First-principles data

Q: What does DFT-r2SCAN give for CeNiAl4Ge2 in R-3m?
A: The maximum magnetic moment on an individual atom is 0.95 Bohr magnetons, the magnetization is 0.00 T, the magnitude of the spin polarization at the Fermi level is 0.0 % and the energy of the lowest non-ferromagnetic order relative to the ferromagnetic state is -8 meV per magnetic atom.

Task: estimate the r2SCAN+U result for CsFe$_{2}$F$_{7}$ in P4/mbm.
Answer: maximum magnetic moment on an individual atom 4.03 Bohr magnetons, magnetization 0.00 T and energy of the lowest non-ferromagnetic order relative to the ferromagnetic state -123 meV per magnetic atom

Q: What does DFT-r2SCAN give for CeCo4PdP3 in Cmcm?
A: The maximum magnetic moment on an individual atom is 1.40 Bohr magnetons, the magnetization is 0.48 T, the magnitude of the spin polarization at the Fermi level is 61 % and the energy of the lowest non-ferromagnetic order relative to the ferromagnetic state is 17 meV per magnetic atom.

Q: What does DFT-r2SCAN give for TiVSb in P4/nmm?
A: The maximum magnetic moment on an individual atom is 1.41 Bohr magnetons, the magnetization is 0.00 T, the magnitude of the spin polarization at the Fermi level is 0.0 % and the energy of the lowest non-ferromagnetic order relative to the ferromagnetic state is -56 meV per magnetic atom.

Q: What does DFT-r2SCAN give for Li$_{2}$EuTa$_{2}$O$_{7}$ in I4/mmm?
A: The maximum magnetic moment on an individual atom is 6.70 Bohr magnetons, the magnetization is 0.00 T, the magnitude of the spin polarization at the Fermi level is 0.0 % and the energy of the lowest non-ferromagnetic order relative to the ferromagnetic state is -4 meV per magnetic atom.

Task: estimate the DFT-r2SCAN result for CuCrO(AsO$_{4}$) in Pnma.
Answer: maximum magnetic moment on an individual atom 2.35 Bohr magnetons, magnetization 0.26 T and energy of the lowest non-ferromagnetic order relative to the ferromagnetic state -51.4 meV per magnetic atom

Task: estimate the DFT-PBE result for CeNiC$_{2}$ in Amm2.
Answer: maximum magnetic moment on an individual atom 0.42 Bohr magnetons, magnetization 0.00 T, magnitude of the spin polarization at the Fermi level 0.0 % and energy of the lowest non-ferromagnetic order relative to the ferromagnetic state -4 meV per magnetic atom

Task: estimate the r2SCAN+U result for Mn2V2O7 in P-31m.
Answer: maximum magnetic moment on an individual atom 4.16 Bohr magnetons, magnetization 0.00 T and energy of the lowest non-ferromagnetic order relative to the ferromagnetic state -65 meV per magnetic atom
In experiments on Mn2V2O7 (alpha, triclinic, P-1), the ordered moment is 5.19 μB (single crystal, for Mn, 4 K, single-crystal neutron diffraction refinement).

Task: estimate the r2SCAN+rVV10 result for Li$_{3}$Mg$_{2}$Fe$_{2}$N$_{4}$ in C2.
Answer: maximum magnetic moment on an individual atom 3.37 Bohr magnetons, magnetization 0.11 T and energy of the lowest non-ferromagnetic order relative to the ferromagnetic state -250 meV per magnetic atom

Task: estimate the DFT-r2SCAN result for Li$_{2}$MnOSe in Imma.
Answer: maximum magnetic moment on an individual atom 3.78 Bohr magnetons, magnetization 0.00 T and energy of the lowest non-ferromagnetic order relative to the ferromagnetic state -215.9 meV per magnetic atom

Q: What does DFT-r2SCAN give for Sr$_{2}$Mn$_{3}$Ti$_{2}$O$_{10}$ in Imm2?
A: The maximum magnetic moment on an individual atom is 3.76 Bohr magnetons, the magnetization is 0.22 T and the magnitude of the spin polarization at the Fermi level is 32 %.

Q: What does r2SCAN+U give for Li$_{4}$MnFe$_{3}$O$_{8}$ in C2/m?
A: The maximum magnetic moment on an individual atom is 3.98 Bohr magnetons, the magnetization is 0.88 T and the energy of the lowest non-ferromagnetic order relative to the ferromagnetic state is -21 meV per magnetic atom.

Task: estimate the r2SCAN+U result for FeOF in Cm.
Answer: maximum magnetic moment on an individual atom 3.86 Bohr magnetons, magnetization 0.00 T and energy of the lowest non-ferromagnetic order relative to the ferromagnetic state -234 meV per magnetic atom
Measurements on FeOF (tetragonal, P42/mnm) find an ordered moment of 4.8 μB (for Fe, neutron diffraction).

Task: estimate the DFT-r2SCAN result for KBa2GdS4 in I-42m.
Answer: maximum magnetic moment on an individual atom 6.98 Bohr magnetons, magnetization 0.36 T and energy of the lowest non-ferromagnetic order relative to the ferromagnetic state 1 meV per magnetic atom

Q: What does DFT-r2SCAN give for EuPt$_{2}$Al$_{2}$ in P4/nmm?
A: The maximum magnetic moment on an individual atom is 6.76 Bohr magnetons and the energy of the lowest non-ferromagnetic order relative to the ferromagnetic state is -9 meV per magnetic atom.

Q: What does r2SCAN+U+rVV10 give for PdWF$_{8}$ in Cmcm?
A: The maximum magnetic moment on an individual atom is 1.35 Bohr magnetons, the magnetization is 0.00 T and the energy of the lowest non-ferromagnetic order relative to the ferromagnetic state is -17.8 meV per magnetic atom.

Task: estimate the DFT-r2SCAN result for Nb2CoB2H in P4/mbm.
Answer: maximum magnetic moment on an individual atom 1.00 Bohr magnetons, magnetization 0.00 T, magnitude of the spin polarization at the Fermi level 0.0 % and energy of the lowest non-ferromagnetic order relative to the ferromagnetic state -2 meV per magnetic atom

Q: What does DFT-r2SCAN give for VFe$_{2}$Os in F$\bar{4}$3m?
A: The maximum magnetic moment on an individual atom is 2.98 Bohr magnetons, the magnetization is 1.16 T, the magnitude of the spin polarization at the Fermi level is 28 % and the energy of the lowest non-ferromagnetic order relative to the ferromagnetic state is 71.8 meV per magnetic atom.

Task: estimate the DFT-r2SCAN result for Rb$_{2}$FeCrS$_{4}$ in Fddd (remark: the magnetic order is undecided).
Answer: maximum magnetic moment on an individual atom 3.21 Bohr magnetons and magnetization 0.00 T

Q: What does r2SCAN+rVV10 give for CrB2O3F2 in Cm?
A: The maximum magnetic moment on an individual atom is 3.08 Bohr magnetons, the magnetization is 0.00 T and the energy of the lowest non-ferromagnetic order relative to the ferromagnetic state is -2 meV per magnetic atom.

Q: What does DFT-r2SCAN give for ScMn$_{6}$Ge$_{4}$Sb$_{2}$ in P6/mmm?
A: The maximum magnetic moment on an individual atom is 3.03 Bohr magnetons, the magnetization is 0.00 T, the magnitude of the spin polarization at the Fermi level is 0.0 % and the energy of the lowest non-ferromagnetic order relative to the ferromagnetic state is -32 meV per magnetic atom.

Task: estimate the r2SCANh result for α-MnO$_{2}$.
Answer: maximum magnetic moment on an individual atom 2.54 Bohr magnetons, magnetization 0.00 T and energy of the lowest non-ferromagnetic order relative to the ferromagnetic state -30 meV per magnetic atom
Experimentally, MnO2 (rutile, P42/mnm) has an ordered moment of 2.34 μB (for Mn, neutron scattering).

Task: estimate the DFT-r2SCAN result for Eu$_{6}$N$_{3}$I$_{2}$Cl in P$\bar{3}$m1 (remark: the magnetic order is undecided).
Answer: maximum magnetic moment on an individual atom 6.68 Bohr magnetons, magnetization 1.73 T, magnitude of the spin polarization at the Fermi level 100 % and energy of the lowest non-ferromagnetic order relative to the ferromagnetic state 1 meV per magnetic atom

Task: estimate the DFT-r2SCAN result for Sr$_{3}$NiCmO$_{6}$ in R$\bar{3}$c (remark: the magnetic order is undecided).
Answer: maximum magnetic moment on an individual atom 6.13 Bohr magnetons, magnetization 0.60 T and magnitude of the spin polarization at the Fermi level 100 %

Q: What does DFT-r2SCAN give for LuCoSi in P-62m?
A: The maximum magnetic moment on an individual atom is 1.52 Bohr magnetons and the magnitude of the spin polarization at the Fermi level is 11 %.

Task: estimate the DFT-r2SCAN result for CaCoIr in Imma.
Answer: maximum magnetic moment on an individual atom 1.77 Bohr magnetons, magnetization 0.00 T, magnitude of the spin polarization at the Fermi level 0.0 % and energy of the lowest non-ferromagnetic order relative to the ferromagnetic state -40 meV per magnetic atom

Q: What does DFT-r2SCAN give for CrVWO$_{6}$ in P4$_{2}$nm?
A: The maximum magnetic moment on an individual atom is 2.38 Bohr magnetons, the magnetization is 0.00 T and the energy of the lowest non-ferromagnetic order relative to the ferromagnetic state is -11 meV per magnetic atom.

Task: estimate the DFT-HSE06 result for VAsO$_{4}$ in I4$_{1}$md.
Answer: maximum magnetic moment on an individual atom 1.47 Bohr magnetons, magnetization 0.00 T and energy of the lowest non-ferromagnetic order relative to the ferromagnetic state -4 meV per magnetic atom

Q: What does r2SCAN+U give for K$_{2}$LiMnF$_{6}$ in I4/mmm (remark: the magnetic order is undecided)?
A: The maximum magnetic moment on an individual atom is 3.29 Bohr magnetons, the magnetization is 0.37 T and the energy of the lowest non-ferromagnetic order relative to the ferromagnetic state is 0.0 meV per magnetic atom.

Task: estimate the r2SCAN+U result for Rb$_{2}$MnCl$_{6}$ in Fm$\bar{3}$m.
Answer: maximum magnetic moment on an individual atom 3.18 Bohr magnetons, magnetization 0.00 T and energy of the lowest non-ferromagnetic order relative to the ferromagnetic state -3 meV per magnetic atom

Q: What does DFT-r2SCAN give for CoFe2Se4 in Pban?
A: The maximum magnetic moment on an individual atom is 3.33 Bohr magnetons and the magnetization is 0.00 T.

Task: estimate the r2SCAN+U result for BaNi$_{3}$FeO$_{8}$ in C2/m.
Answer: maximum magnetic moment on an individual atom 3.98 Bohr magnetons and magnetization 0.00 T